Crystal; Space group; System; Method; Remark; Result; lab value
tetragonal KCuCdS2; I-4m2; -; r2SCAN meta-GGA; -; "crystallographic density Dx 4.16 g/cc; E_compound − E_competing phases 75 meV atom⁻¹; atomisation energy per atom 3.13 eV atom⁻¹"; -
triclinic MgVF6; P-1; -; r2SCAN+U fit to orders; -; "magnon bandwidth W from a fit to the energies of magnetic configurations 2 meV; Weiss constant from a fit to ordered spin states 3 K; spin-wave stiffness constant from a fit to the energies of magnetic configurations 6 meV Å²"; -
tetragonal MgTi2Pd2; I4/mmm; -; r2SCAN meta-GGA; -; "crystallographic density Dx 6.98 g/cc; E_compound − E_competing phases -16 meV atom⁻¹; atomisation energy per atom 4.43 eV atom⁻¹; N(EF) 0.57 per eV per atom"; -
Lu2Rh14In3; R-3m; -; r2SCAN meta-GGA; -; E_f -0.19 eV atom⁻¹; -
Heusler Ni2HfAl; -; -; r2SCAN meta-GGA; -; "crystallographic density Dx 9.72 g/cc; atomisation energy per atom 5.45 eV atom⁻¹; N(EF) 0.67 per eV per atom"; -
triclinic Y6OsI10; P-1; -; r2SCAN+rVV10; -; E_f -1.39 eV atom⁻¹; -
triclinic Ca2CoFeO6; P-1; -; r2SCAN+U; -; mean atomic volume 10.6 A^3/atom; -
monoclinic NaCo2O4; P2_1/m; -; r2SCAN+U; -; "crystallographic density Dx 4.52 g/cc; E_compound − E_competing phases -8 meV atom⁻¹"; -
beta-BaZn2As2; I4/mmm; -; r2SCANh; -; "computed minimum direct band gap 0.98 eV; crystallographic density Dx 6.01 g/cc"; -
orthorhombic LiAgNi2F6; Immm; -; r2SCAN meta-GGA; -; E_f -2.19 eV atom⁻¹; -
Pt2SnBi3; Pm; -; r2SCAN+rVV10; -; mean atomic volume 25.5 A^3/atom; -
Ca2Co3Ni3B4; P6/mmm; -; r2SCAN meta-GGA; -; "crystallographic density Dx 6.13 g/cc; E_compound − E_competing phases 46 meV atom⁻¹; atomisation energy per atom 5.03 eV atom⁻¹; N(EF) 0.58 per eV per atom"; -
Rb3SbO2Cl4; P4/mbm; -; DD-r2SCANH with spin-orbit coupling; -; minimum direct energy gap less the fundamental gap with the dielectric-dependent hybrid DD-r²SCANH 0.06 eV; -
ScCo5; P6/mmm; -; r2SCAN meta-GGA; -; magnetic moment 1.31 μ_B/atom; -
rhombohedral Tl2Hf(BO3)2; R-3m; -; HSE06 hybrid DFT; -; mean atomic volume 15.5 A^3/atom; -
orthorhombic Pb4Fe3O8; Amm2; -; r2SCAN+U; -; "largest atom-resolved magnetic moment 3.87 μB; Js 0.05 T; ferromagnetic stabilization energy relative to the lowest competing magnetic order -172.3 meV per magnetic atom"; -
orthorhombic Sc3P; Pnma; -; r2SCAN meta-GGA; -; E_f -0.89 eV atom⁻¹; -
rhombohedral K4CdAs2; R-3m; -; r2SCAN meta-GGA; -; E_f -0.55 eV atom⁻¹; -
tetragonal LiBePO4 (lithium beryllium phosphate); I-4; -; G0W0 with the Bethe-Salpeter equation (from r2SCAN); estimated for the indirect exciton, with the direct one at 9.59 eV; computed optical band gap (G0W0-BSE) 9.09 eV; -
trigonal In2SnS4; P3m1; -; r2SCAN meta-GGA; -; magnetic moment 0.00 μ_B/atom; -
monoclinic AlBN2; P2_1/c; compare: mixture; PBEsol against the same mixture; -; formation energy with respect to competing phases (PBEsol) 155 meV atom⁻¹; -
hexagonal ordered W0.5Mo0.5Te2; P-6m2; -; HSE06 hybrid DFT; -; computed minimum direct band gap 1.24 eV; -
triclinic Ba2CrF6; P-1; -; GGA-PBEsol; -; "largest atom-resolved magnetic moment 3.01 μB; Js 0.00 T; ferromagnetic stabilization energy relative to the lowest competing magnetic order -2 meV per magnetic atom"; -
monoclinic NaNiFeF7; C2/c; -; r2SCAN+U; -; E_f -2.40 eV atom⁻¹; -
monoclinic Be3O(BO3)Br; C2; -; r2SCAN+rVV10; -; mean atomic volume 13.9 A^3/atom; -
rhombohedral Cs2RbInCl6; R3; -; r2SCAN+rVV10; -; E_f -2.01 eV atom⁻¹; -
monoclinic TaSiICl7; Pm; -; r2SCAN+rVV10; -; mean atomic volume 28.4 A^3/atom; -
Sn; P6/mmm; -; r2SCAN+rVV10; -; mean atomic volume 27.0 A^3/atom; Sn (I41/amd): volume = 27.05 Å³/atom (diffraction)
rhombohedral Au3Hg; R-3m; -; r2SCAN meta-GGA; -; mean atomic volume 18.6 A^3/atom; -
orthorhombic HoAu4; Pnma; -; GGA-PBE; 4f moments left out; magnetic moment 0.00 μ_B/atom; -
trigonal Co8H; P-3m1; -; r2SCAN meta-GGA; -; "largest atom-resolved magnetic moment 1.98 μB; Js 1.87 T; magnitude of the spin polarization at the Fermi level 65 %; ferromagnetic stabilization energy relative to the lowest competing magnetic order 142 meV per magnetic atom"; -
orthorhombic AcGe; Cmcm; -; r2SCAN meta-GGA; -; magnetic moment 0.00 μ_B/atom; -